Calculated properties

[G0W0 with spin-orbit coupling] Ge3TeSe2 in P3m1: calculated energy band gap = 0.59 eV
[r²SCAN] ordered CoFe2Te0.5Se2.5 in Pm, #6: ΔE_f = -0.32 eV atom⁻¹
[r²SCAN] Lu6RhN4 in I4/mmm: r2SCAN resistivity of a square wire of width 8 nm at 300 K = 20.5 μΩ·cm
[r²SCAN+rVV10] BaScSb in P4/nmm, #129: mean atomic volume = 32.6 Å³ per atom
[r²SCAN+rVV10] HfTa2N in Immm, #71, (103) surface plane: electron work function = 3.88 eV
[r²SCAN] NaY2MgIrH12 in R3m, (11-20) surface: IP = 5.25 eV
[r²SCAN+U] Sr2WO5 in Pna21, #33: ΔE_f = -2.93 eV atom⁻¹
[at 0 K, r²SCAN] ordered AgTa0.5Nb0.5O3 in R3, #146: largest clamped electro-optic coefficient = 49.60 pm/V, clamped n³r along the optimal direction = 717.6 pm/V, maximum clamped EO figure of merit n³r/ε_r (ε_r in the field direction) = 10.50 pm/V
[r²SCAN] Mg2MnAu3Sb3 in I-4m2: mean atomic volume = 22.4 Å³ per atom
[r²SCAN+rVV10] Be2SiTe4 in I-4: mean atomic volume = 25.9 Å³ per atom
[r²SCAN+rVV10] magnesium tantalate in P42/mnm, #136: calculated energy band gap = 3.40 eV [observed: band gap 4.28 eV (absorption edge in optical transmission)]
[r²SCAN] titania in C2/m, #12: crystallographic density D_x = 3.50 g cm⁻³, decomposition energy (negative if stable) = 38 meV per atom, atomization energy per atom = 6.74 eV atom⁻¹ [observed: TiO2 (orthorhombic): density 4170 kg/m³ (293 K); TiO2 (phase not stated): cohesive energy 6.47 eV per atom]
[r²SCAN] TiTa3 in C2/m, #12: bulk modulus = 173 GPa
[GLLB-SC] silver thioarsenate in Pmn21, #31: calculated minimum direct gap minus fundamental gap from GLLB-SC = 0.00 eV
[r²SCAN, of the electrons alone, at long wavelengths] LiBiS2 in P3m1, #156: optical anisotropy Δn = 0.743, refractive index = 2.732
[HSE] Ca3Si8P14 in P21/c, #14: net magnetization = 0.00 Bohr magnetons per atom
[r²SCAN] ZnGa2GeN4 in Pmn21, #31, temperature: 300: lattice thermal conductivity along [001] at 300 K obtained by solving the BTE with r2SCAN force constants = 94.64 W/(m·K)
[r²SCAN] silicon ditelluride in Fdd2, #43: bulk modulus = 14 GPa
[AMSET without the carriers' screening of phonons (r²SCAN's bands fitted to HSE06's, with spin-orbit coupling)] CdAsP in I212121, temperature: 600, bands: hse06, carriers: holes, doping: 19: AMSET-calculated hole mobility μ_h at 600 K = 33 cm²/(V s), μ_h (AMSET, 600 K, second-best axis) = 27 cm²/(V s), fraction of hole scattering due to polar phonons in the pure crystal at 600 K = 99 %, polar optical phonon scattering rate of holes in the pure crystal at 600 K = 91.3 per ps, hole mobility at p = 10¹⁹ cm⁻³ and 600 K (AMSET) = 30 cm²/(V s), p-type conductivity at p = 10¹⁹ cm⁻³ and 600 K (AMSET) = 49 S/cm
[r²SCAN+rVV10] Cs3InSb2 in C2/m, no spin: ΔE_f = -0.61 eV atom⁻¹
[r²SCAN] LiPdBe4 in F-43m, (311) surface: E_surf = 2.00 J m⁻²
[r²SCAN] ZrSnTe3 in R-3, #148: max. principal κ_L (300 K, BTE, r2SCAN) = 0.64 W/(m·K)
[r²SCAN] CaNi2O4 in Pbcm: shear modulus μ = 84 GPa, Young modulus = 214 GPa
[r²SCAN+U] CuCmO2 in R-3m, #166: bulk modulus = 115 GPa